Calculated properties

CoCu5 (space group Cmmm); DFT (PBEsol); lowest zone-center optical phonon frequency (negative if imaginary) 160.8 cm^-1
tetragonal Mg2Y (space group I4/mmm, no. 139); optB88-vdW; E_form -0.07 eV per atom [lab value: Mg2Y (P63/mmc): formation enthalpy = -36.01 kJ/mol, or -0.1244 eV/atom (calorimetry)]